{"formula": "AlLaS2", "sg": "Pmn2_1", "xc": "DFT-PBEsol", "volume [Å³ per atom]": 21}
{"formula": "BiSbSTe2", "sg": "Cm", "case": "+2% uniaxial strain along [010]", "xc": "r²SCAN+D3(BJ)", "lattice constant a [Å]": 20.15, "lattice constant b [Å]": 4.284, "lattice constant c [Å]": 7.263, "density [g/cm³]": 6.608, "mean distance to the nearest neighbour [Å]": 2.898, "shortest distance from Te to its first shell of neighbours [Å]": 2.919}
{"formula": "Pt2Ti2GeSi", "sg": "R3m", "case": "-2% biaxial strain in the (0001) plane", "xc": "DFT-HSE06", "theoretical smallest direct gap [eV]": 2.090}
{"formula": "PdNi2AgSn2", "sg": "Cmmm", "xc": "AM05", "formation energy [eV per atom]": -0.2}
{"formula": "CsK2BiF6", "sg": "R3", "case": "on the lattice of CsRb2BiF6", "xc": "DFT-r2SCAN", "lowest optical phonon at the zone centre (negative if imaginary) [cm⁻¹]": 46.91}
{"formula": "W2OF8", "sg": "C2/m", "case": "+2.4% biaxial strain in the (001) plane", "xc": "rVV10", "theoretical band gap [eV]": 0.0}
{"formula": "HgCu", "sg": "P-6m2", "xc": "DFT-PBEsol", "formation energy [eV per atom]": 0.2}
{"formula": "Sc2MoC2", "sg": "C2/c", "xc": "DFT-r2SCAN", "volume [Å³ per atom]": 14}
{"formula": "Hg2AgBSe4", "sg": "Pmn2_1", "xc": "DFT-PBEsol", "formation energy [eV per atom]": -0.1}
{"formula": "In4Rb2IClBr4", "sg": "Cmmm", "xc": "DFT (LDA)", "mean electron effective mass [electron masses]": 0.32}
{"formula": "IrRh2Co", "sg": "I-4m2", "xc": "DFT-PBEsol", "density of states within about 0.2 eV of the Fermi level [states/eV per atom]": 1.298, "mean Fermi velocity [10⁵ m/s]": 3.679, "spin polarisation near the Fermi level [%]": -7.31, "shear modulus (Hill average) [GPa]": 165.3, "Young's modulus (Hill average) [GPa]": 415.5, "elastic constant C11 [GPa]": 431.7}
{"formula": "SiO2", "sg": "C222_1", "case": "+4.5% uniaxial strain along [001], other dimensions held", "xc": "DFT-r2SCAN", "remark": "doubtful: the cell's symmetry or starting geometry may have kept it from a lower structure", "energy relative to the unstrained cell [meV/atom]": 5.171, "uniaxial stress, positive in tension [GPa]": 1.964}
{"formula": "InCu", "sg": "P6_3/mmc", "case": "+3% uniaxial strain along [1-100]", "xc": "DFT-HSE06", "remark": "doubtful: the k-mesh, or the interpolation on it, may be too coarse", "lowest optical phonon at the zone centre (negative if imaginary) [cm⁻¹]": 100.2}
{"formula": "HfTi3C2N2", "sg": "Cmmm", "case": "on the lattice of Ti3NbC2N2", "xc": "DFT-r2SCAN", "electron-phonon coupling constant λ": 0.526, "electrons' mean free path at 300 K [nm]": 6.441}
{"formula": "Lu4CS3", "sg": "I4/mmm", "xc": "DFT-PBEsol", "lowest optical phonon at the zone centre (negative if imaginary) [cm⁻¹]": 77.27, "resistivity from phonons at 300 K (in the basal plane) [μΩ cm]": 19.10, "resistivity from phonons at 300 K (along c) [μΩ cm]": 25.64, "electron-phonon coupling constant λ": 0.424, "electrons' mean free path at 300 K [nm]": 7.627}
{"formula": "RhV", "sg": "P4/mmm", "xc": "DFT-PBEsol", "formation energy [eV per atom]": -0.4}
{"formula": "CaMnF6", "sg": "R-3", "case": "-1.5% uniaxial strain along [0001]", "xc": "DFT (LDA)", "theoretical band gap [eV]": 2.4}
{"formula": "Ga2AlN3", "sg": "Imm2", "case": "-1% biaxial strain in the (001) plane", "xc": "M06", "theoretical smallest direct gap [eV]": 4.489, "measured": "Ga2AlN3 (alloy, P63mc): band gap = 4.09 eV (film, photoluminescence peak)"}
{"formula": "zincblende CdSe", "case": "+1% biaxial strain in the (110) plane", "xc": "DFT-PBEsol", "energy relative to the unstrained cell [meV/atom]": 1.145, "mean in-plane stress, positive in tension [GPa]": 0.776}
{"formula": "Cu3InS2", "sg": "C2/m", "xc": "PET-OMat-S (machine-learned potential)", "formation energy [eV per atom]": -0.2}
{"formula": "InAsSSe3", "sg": "P1", "xc": "DFT-PBEsol", "mean electron effective mass [electron masses]": 0.69}
{"formula": "SnWHf", "sg": "I4/mmm", "xc": "r²SCAN+SOC", "volume [Å³ per atom]": 20}
{"formula": "CoNi2Ag", "sg": "R-3m", "xc": "rev-vdW-DF2", "theoretical band gap [eV]": 0.0}
{"formula": "Al2BaB2O7", "sg": "R32", "case": "on the lattice of BaSb2B2O7", "xc": "r²SCAN+D3(BJ)-ATM", "theoretical band gap [eV]": 3.0, "measured": "unstrained Al2BaB2O7 (R32): optical gap = 6.19 eV"}
{"formula": "Pd7Ti", "sg": "Fm-3m", "xc": "SevenNet-l3i5 (machine-learned potential)", "lowest optical phonon at the zone centre (negative if imaginary) [cm⁻¹]": -91.34}
{"formula": "Pb2CdS3", "sg": "Immm", "xc": "DFT-PBEsol", "remark": "without LO-TO splitting", "highest zone-center phonon frequency [cm⁻¹]": 235}
{"formula": "CuIr2Sc3", "sg": "P4/mmm", "xc": "HISS", "lowest optical phonon at the zone centre (negative if imaginary) [cm⁻¹]": 87.23}
{"formula": "SiSnO4", "sg": "P2_1/c", "xc": "DFT-PBEsol", "theoretical smallest direct gap [eV]": 2.067}
{"formula": "Zn2AcPN4", "sg": "I-42m", "case": "+1.5% biaxial strain in the (100) plane", "xc": "DFT-r2SCAN", "static dielectric constant": 17}
{"formula": "Ti2Hf2CN", "sg": "Cmmm", "xc": "DFT-PBEsol", "longitudinal speed of sound in a polycrystal [km/s]": 6.145, "transverse speed of sound in a polycrystal [km/s]": 3.539, "elastic Debye temperature [K]": 485.9}
{"formula": "SrCa2N2", "sg": "P-3m1", "xc": "PET-OMat-S+D3(BJ) (machine-learned potential)", "volume [Å³ per atom]": 18}
{"formula": "InTl2LuCl6", "sg": "R3", "xc": "mBEEF", "volume [Å³ per atom]": 35}